Task: estimate the r²SCAN result for MgCr2O4 [I4_1/amd].
Answer: shear modulus (VRH average) 75.48 GPa, Young's modulus (Voigt–Reuss–Hill average) 199.7 GPa, maximum spin magnetic moment on a single atom 2.414 μ_B, Poisson's ratio from the Hill-averaged bulk and shear moduli 0.323 and longitudinal acoustic velocity (polycrystalline average) 8.084 km/s
Measurements on it find an ordered moment of 1.94 μB (for Cr, neutron diffraction).

Q: What does MACE-MPA-0 (machine-learned potential) give for YFeBC [P4mm]?
A: The shear modulus (VRH average) is 26.53 GPa, the Young's modulus (Voigt–Reuss–Hill average) is 75.13 GPa, the elastic stiffness constant C11 is 243.8 GPa, the elastic stiffness constant C12 is 89.52 GPa, the elastic stiffness constant C13 is 107.5 GPa and the elastic stiffness constant C33 is 245.4 GPa.